[r²SCAN] Ca₂Al₂Ge₂Te (space group P6₃/mmc, no. 194): total magnetic moment per atom = 0.00 μ_B/atom
[GGA-PBEsol] Ti₃BN (space group Cmcm, no. 63), (0 2 3) face: surface energy per unit area = 2.56 J/m²
[r²SCAN] Ga₂Nb₅O₁₀ (space group Amm2, no. 38): enthalpy of formation = -2.27 eV/atom
[r²SCAN] SnGeO₃ (space group P3̄1c, no. 163): total magnetic moment per atom = 0.00 μ_B/atom
[r²SCAN] Sr₂Zn₂SnSi (space group Pmmn, no. 59): bulk modulus B = 48 GPa
[r²SCAN] A15 Mo₃Os (space group Pm3̄n, no. 223), (3 1 0) face: surface energy per unit area = 3.18 J/m²
[DD-r2SCANH] Al₁₇P₁₈H₃ (space group R3m, no. 160): energy by which the lowest direct gap exceeds the band gap with the DD-r2SCANH functional = 0.09 eV
[r2SCAN+U] La₇Mo₈O₂₄ (space group P1, no. 1): bulk modulus B = 171 GPa
[DFT-LDA] KNaCaY₂ZrSb₂TeBr₂ (space group P4/nmm, no. 129): total magnetic moment per atom = 0.00 μ_B/atom
[r2SCAN, against HSE06's band edges] TiGeSiO6 (space group P321), interstitial F: depth of the donor charge transition level from the CBM = 1.37 eV, acceptor level position above Ev = 2.77 eV, deepest defect level measured from the nearest band edge = 1.37 eV
[r2SCAN+rVV10] Na3C7H2 (space group P321): energy barrier for interlayer sliding = 0.15 meV/Å², energy barrier for interlayer sliding at the more resistant gap if two exist = 0.15 meV/Å²
[r²SCAN] Sc₅Ti₄N₇ (space group C2/m, no. 12): total magnetic moment per atom = 0.00 μ_B/atom
[r²SCAN] Ni₂CuGa (space group P3̄m1, no. 164) (remark: the magnetic order is undecided): max. atomic moment = 0.29 Bohr magnetons, μ0M = 0.09 T, abs(P(EF)) = 47 %, energy of the lowest non-ferromagnetic order relative to the ferromagnetic state = 1 meV per magnetic atom
[GGA-PBEsol] Na₇O₂(PO₄) (space group Cm, no. 8): mass per unit volume = 2.43 g/cc
[HSE] Zr₅H₄S₂ (space group I4/mmm, no. 139): calculated band gap Eg = 0.00 eV
[r2SCAN+rVV10] Ga₄Sb₃As (space group P3m1, no. 156): V/N = 27.0 Å³ per atom
[r2SCAN+rVV10] LiGdHg30Se8S24 (space group Cm): mass per unit volume = 7.57 g/cc, ΔE vs. competing phases = 62 meV/atom, cohesive energy Ec = 2.23 eV/atom
[r2SCAN+rVV10] K2Na6ThTe6 (space group R-3): mass per unit volume = 3.98 g/cc, ΔE vs. competing phases = 17 meV/atom, cohesive energy Ec = 3.23 eV/atom
[HSE] CaMgAl₂Sn₂N₆ (space group Cm, no. 8): calculated band gap Eg = 2.34 eV
[r²SCAN] BaGdNi₄Si₄ (space group P4/mmm, no. 123): total magnetic moment per atom = 0.00 μ_B/atom
[r²SCAN] sudburyite (PdSb): mass per unit volume = 9.19 g/cc, ΔE vs. competing phases = -33 meV/atom, cohesive energy Ec = 3.75 eV/atom, D(EF) = 0.41 per eV per atom [experimental value: density 9.41 g/cm³ (sudburyite, calculated from X-ray cell)]
[r²SCAN] ZnSO4 (space group Pnma): V/N = 11.4 Å³ per atom [experimental value: volume 11.48 Å³/atom (diffraction)]
[HSE] NaBiNiTeO6 (space group Pc): calculated minimum direct band gap = 3.98 eV, mass per unit volume = 7.17 g/cc, ΔE vs. competing phases = 47 meV/atom
[r2SCAN+rVV10] Li₄CdZnIn₄Se₄S₆ (space group P2₁/m, no. 11): total magnetic moment per atom = 0.00 μ_B/atom